Computed values

The Te_P defect in ordered GaP₀.₅As₀.₅ in Pmn2₁ (sublattice concentration 1/8) was studied in r2SCAN, where its calculated widest band gap in the vicinity of the Fermi level equals 1.317 eV and its calculated gap between the highest occupied and lowest unoccupied levels equals 0.000 eV. Measurements on undoped GaP0.5As0.5 (alloy, F-43m) find a band gap of 2.0 eV (300 K).